DFT results

Task: estimate the WC result for Na (Im-3m).
Answer: bulk modulus 9 GPa
As measured, Na (Im-3m) has a bulk modulus of 6.8 GPa (experimental value quoted from Kittel's table).

Task: estimate the DFT-PBEsol result for NbW4 (C2/m).
Answer: bulk modulus 294 GPa

Q: What does DFT-PBEsol give for Ca₂LaZn₃ (No. 123)?
A: The bulk modulus is 40 GPa.

Q: What does PET-OMat-S (machine-learned potential) give for Nb₂W₂CN₃ (No. 156)?
A: The bulk modulus is 339 GPa.

Q: What does DFT-r2SCAN give for CaSnN₂ (No. 166)?
A: The bulk modulus is 158 GPa.

Task: estimate the MACE-MPA-0 (machine-learned potential) result for Mn₅Co₂ (No. 15).
Answer: bulk modulus 191 GPa

Q: What does PET-MAD-S 1.6 (machine-learned potential) give for RaPbTeO₆ (No. 149)?
A: The bulk modulus is 76 GPa.

Task: estimate the PET-OMAD-S+D3(BJ) (machine-learned potential) result for Sb4Sc3BiSe6Te6 (Pm).
Answer: bulk modulus 49 GPa

Q: What does PET-OMat-S (machine-learned potential) give for Sc₃TiNiPd₃ (No. 15)?
A: The bulk modulus is 115 GPa.

Task: estimate the DFT-HSE06 result for AlGaTe5 (I-4).
Answer: bulk modulus 16 GPa

Q: What does DFT-PBEsol give for SrIrIn2Ga2 (Pmma)?
A: The bulk modulus is 75 GPa.

Q: What does EAM (force field) give for Pt₇Ag₅ (No. 12)?
A: The bulk modulus is 217 GPa.